First-principles data

Q: What does MACE-MPA-0 (machine-learned potential) give for V5CoGe2 [P-4m2] (remark: without LO-TO splitting)?
A: The maximum zone-center phonon frequency (no LO-TO splitting) is 237 cm^-1.

Task: estimate the PBEsol result for BaSbO3 [C2/m] (remark: without LO-TO splitting).
Answer: maximum zone-center phonon frequency (no LO-TO splitting) 568 cm^-1
As measured, BaSbO3 (breathing-distorted cubic perovskite, Fm-3m) has a highest zone-centre phonon of 672 cm⁻¹ (powder, Raman scattering).

Q: What does MACE-MPA-0 (machine-learned potential) give for Ta3Co4Al [P4/mmm] (remark: without LO-TO splitting)?
A: The maximum zone-center phonon frequency (no LO-TO splitting) is 352 cm^-1.

Q: What does PET-OMat-S (machine-learned potential) give for Ca2MgMoO6 [C2/m] (remark: without LO-TO splitting)?
A: The maximum zone-center phonon frequency (no LO-TO splitting) is 768 cm^-1.

Q: What does HSE06 give for PtNi2Si4 [R-3m] (remark: without LO-TO splitting)?
A: The maximum zone-center phonon frequency (no LO-TO splitting) is 389 cm^-1.

Task: estimate the PET-MAD-S 1.6+D3(BJ) (machine-learned potential) result for C8H7BrO2Ru [P-1] (remark: without LO-TO splitting).
Answer: maximum zone-center phonon frequency (no LO-TO splitting) 3212 cm^-1

Q: What does PET-OMat-S (machine-learned potential) give for Pt2PdSi2 [P4/mbm] (remark: without LO-TO splitting)?
A: The maximum zone-center phonon frequency (no LO-TO splitting) is 406 cm^-1.

Q: What does SevenNet-l3i5 (machine-learned potential) give for MgIr2Sn2 [P-3m1] (remark: without LO-TO splitting)?
A: The maximum zone-center phonon frequency (no LO-TO splitting) is 240 cm^-1.

Q: What does SevenNet-l3i5 (machine-learned potential) give for Zr4N2SbS [P-6m2] (remark: doubtful: it relaxed to a cell whose proportions differ from the given one's by over 8%; without LO-TO splitting)?
A: The maximum zone-center phonon frequency (no LO-TO splitting) is 555 cm^-1.

Task: estimate the SevenNet-l3i5 (machine-learned potential) result for Tl2SnBr6 [Fm-3m] (remark: without LO-TO splitting).
Answer: maximum zone-center phonon frequency (no LO-TO splitting) 204 cm^-1

Task: estimate the PET-OMat-S (machine-learned potential) result for MgZn3SeTe3 [Amm2] (remark: without LO-TO splitting).
Answer: maximum zone-center phonon frequency (no LO-TO splitting) 283 cm^-1

Q: What does PBEsol give for Mg2Hg2S3Te [R3m] (remark: without LO-TO splitting)?
A: The maximum zone-center phonon frequency (no LO-TO splitting) is 359 cm^-1.

Task: estimate the PET-OMat-S (machine-learned potential) result for IrRuZnGa [F-43m] (remark: without LO-TO splitting).
Answer: maximum zone-center phonon frequency (no LO-TO splitting) 218 cm^-1

Q: What does PET-OMAD-S (machine-learned potential) give for Rb4KNaSb2 [P-6m2] (remark: without LO-TO splitting)?
A: The maximum zone-center phonon frequency (no LO-TO splitting) is 141 cm^-1.

Q: What does EAM (force field) give for FeCo3Ni2 [Amm2] (remark: without LO-TO splitting)?
A: The maximum zone-center phonon frequency (no LO-TO splitting) is 311 cm^-1.

Q: What does PBEsol give for Hf2TiSiO8 [Cmm2] (-3% biaxial strain in the (001) plane, other dimensions held) (remark: without LO-TO splitting)?
A: The maximum zone-center phonon frequency (no LO-TO splitting) is 916 cm^-1.